Computed values

At the DFT-LDA level, BiInGa2O6 (R3) shows a theoretical bandgap of 1.80 eV.
At the GGA-PBE level, B5As2Sb3 (R3m) shows a theoretical bandgap of 0.68 eV.
At the GGA-PBEsol level, WSnO5 (Pmc2_1) (-2% uniaxial strain along [001]) shows a theoretical bandgap of 1.34 eV.
As measured, TiOF2 (cubic, Pm-3m) at ambient pressure has a band gap of 2.97 eV (powder, UV-Vis diffuse reflectance). At the GW (G0W0@LDA) level, titanium oxyfluoride (TiOF2) (P4/mmm) (at 3 GPa) shows a theoretical bandgap of 4.35 eV.
According to GGA-PBE, ordered Hf0.25Zr0.75Si2 (Amm2) (on the lattice of HfTi3Si8) has a theoretical bandgap of 0.00 eV.
According to HSE06@PBE, a 2D form of HfSSe has a theoretical bandgap of 1.65 eV.
At the optB88-vdW level, titanium(IV) chloride (TiCl4) (P2/c) (on the lattice of ZrCl4) shows a theoretical bandgap of 2.27 eV.
According to GGA-PBEsol, ordered YSc2.5Ga0.5N4 (P4/mmm) (-2% biaxial strain in the (001) plane) (remark: doubtful: the gap is so narrow that the bands may be crossed or inverted) has a theoretical bandgap of 0.03 eV.
According to PBE0, ordered Sc0.75Ga0.25N (R-3m) has a theoretical bandgap of 2.24 eV.
At the HSE06@PBE level, Sn3GeO8 (C2/m) (+3% biaxial strain in the (001) plane, other dimensions held) shows a theoretical bandgap of 1.90 eV.
In the lab, CdS (F-43m) shows a band gap of 2.42 eV (sphalerite, 298 K). At the r²SCAN level, zinc-blende CdS (F-43m) shows a theoretical bandgap of 1.44 eV.
Experiment gives unstrained GaAs (F-43m) a band gap of 1.42 eV (300 K). At the GW (G0W0@PBE) level, zinc-blende gallium arsenide (F-43m) (-1% biaxial strain in the (001) plane) shows a theoretical bandgap of 0.93 eV.
According to GGA-PBEsol, ordered PtMoSe0.5Te3.5 (Pm) has a theoretical bandgap of 0.00 eV.
At the DFT-LDA level, SnCdSeTe (Pmm2) shows a theoretical bandgap of 0.00 eV.
At the DFT-LDA level, ordered Ge0.5Si2.5C (Pmm2) shows a theoretical bandgap of 0.00 eV.
According to revPBE, WHfO4 (Pmn2_1) has a theoretical bandgap of 0.00 eV.
Experiment gives In0.75Ga0.25P (P63mc) a band gap of 1.6 eV (nanostructure, 10 K, photoluminescence assigned to band-to-band emission). According to PBE+D3(BJ), ordered In0.75Ga0.25P (P-43m) has a theoretical bandgap of 0.84 eV.
According to WC, Ta3Ge2Si4 (Fmm2) has a theoretical bandgap of 0.00 eV.
At the optB88-vdW level, nickel(III) phosphate (NiPO4) (P3_121) (remark: doubtful: the gap is so narrow that the bands may be crossed or inverted) shows a theoretical bandgap of 0.10 eV.
According to GGA-PBE, HfWO5 (Pc) has a theoretical bandgap of 0.94 eV.
According to PBE+D3, Al3NP2 (C222) (+2% uniaxial strain along [100], other dimensions held) (remark: doubtful: the gap is so narrow that the bands may be crossed or inverted) has a theoretical bandgap of 0.13 eV.
According to r²SCAN, ordered ZnGe0.25Si0.75N2 (P-4) has a theoretical bandgap of 3.39 eV.
According to HSE06@PBE, a 2D form of Hf3Se5Te (+1.6% uniaxial strain along a shortest lattice vector, other dimensions held) has a theoretical bandgap of 1.26 eV.
According to r²SCAN, W3Ta2CN4 (I4/mmm) has a theoretical bandgap of 0.00 eV.